Simulation summary

Compound	Symmetry	System	Functional	Remark	Result	experimental value
C15 Fe₂Lu	-	-	BEEF-vdW	-	volume 15.7 Å³/atom	-
Y₂C electride	#166	-	SCAN	-	energy of formation -0.41 eV/atom	-
Hg₃AsS₄Cl	#186	-	HSE06+D3	-	calculated least direct gap 2.75 eV	-
inverse spinel Fe₂MgO₄	#74	-	AM05	-	volume 10.2 Å³/atom	Fe2MgO4 (P4122): volume 9.98 Å³/atom (diffraction)
rock-salt KBr	-	-	r2SCAN+D4	-	lattice constant a 6.580 Å	a = 6.6 Å (NaCl type, 298 K)
α-Fe	-	-	revPBE+D3	-	spin moment of Fe 2.19 μB	ordered moment 2.175 μB (α, for Fe, 300 K, spin moment)
beta-GaLiO₂	-	-	r2SCAN meta-GGA	-	isotropic shear modulus 50.5 GPa; isotropic Young's modulus 129 GPa; isotropic Poisson's ratio 0.275; elastic constant C11 181 GPa; elastic constant C12 73.0 GPa; elastic constant C13 56.3 GPa	-
B6P	R-3m	-	vdW-DF-cx	-	energy of formation -0.29 eV/atom	formation enthalpy -129.7 kJ/mol, or -0.19204 eV/atom (298 K, from white phosphorus; uncertainty up to 25 kcal/mol; assumed Debye temperature used, vapour equilibrium)
zabuyelite (Li₂CO₃)	#15	-	revPBE+D3	of the electrons alone, at long wavelengths	refractive index 1.55; birefringence 0.154	refractive index 1.43 (monoclinic, at 589 nm, lower of two listed values)
AuCu3-type Pd₃La	-	-	LAK	-	volume 20.2 Å³/atom	volume 18.89 Å³/atom (diffraction)
cubic PbCsCl₃	-	-	HSEsol	-	elastic constant C33 59.1 GPa; elastic constant C44 5.1 GPa; elastic constant C66 5.1 GPa	C44 5.04 GPa (by ultrasound)
C54 TiSi2	Fddd	-	rVV10	-	volume 14.3 Å³/atom	volume 14.14 Å³/atom (diffraction)
ThOS	#129	-	revPBE	-	lattice constant a 3.995 Å; lattice constant c 6.827 Å	a = 3.963, c = 6.747 Å (tetragonal)
monoclinic LaPO₄	-	single point on the r2SCAN geometry	r2SCAN with independent particles and HSE06's gap, where absorption reaches 1 per μm	by direct transitions alone, 0.20 eV above the indirect gap	calculated optical gap 7.69 eV	optical gap 8.0 eV (host exciton creation energy near 10 K)
ilmenite NiTiO3	R-3	-	revPBE	in its own antiferromagnetic order	net moment 0.00 μB/atom	saturation moment per atom 0.446 μB (in a saturating field, 1.5 K, pulsed-field magnetisation)
B2 AlFe	-	-	DFT (PBEsol)	-	elastic constant C33 279 GPa; elastic constant C44 153 GPa; elastic constant C66 153 GPa	-
Ni₂TiSn intermetallic	#225	-	revPBE+D3	-	volume 13.6 Å³/atom	volume 14.11 Å³/atom (diffraction)
cubic ZrN	-	-	LAK	-	isotropic shear modulus 149 GPa; isotropic Young's modulus 373 GPa; isotropic Poisson's ratio 0.251; elastic constant C11 520 GPa; elastic constant C12 114 GPa; elastic constant C13 114 GPa	shear modulus 153 GPa (rock salt, average shear modulus), Young's modulus 510 GPa (fcc), Poisson's ratio 0.25, C11 471 GPa (rock salt), C12 88 GPa (rock salt)
palladium silicide Pd₂Si	#189	-	optB88-vdW	-	energy of formation -0.61 eV/atom	formation enthalpy -240.2 kJ/mol, or -0.8297 eV/atom
BaCuSeF	P4/nmm	-	optB86b-vdW	-	energy of formation -2.13 eV/atom	-
CdCl2-type NiI₂	-	-	LAK	in its own antiferromagnetic order	net moment 0.00 μB/atom	-
yttrium scandium aluminum oxide Y₃Sc₂Al₃O₁₂	#230	-	vdW-DF-cx	-	volume 11.7 Å³/atom	volume 11.55 Å³/atom (diffraction)
double perovskite TaAlCa₂O₆	-	-	r2SCAN meta-GGA	of the electrons alone, at long wavelengths	refractive index 2.00; birefringence 0.0143	-
FeBaSi₄O₁₀	#130	-	BEEF-vdW	-	volume 14.9 Å³/atom	volume 14.19 Å³/atom (diffraction)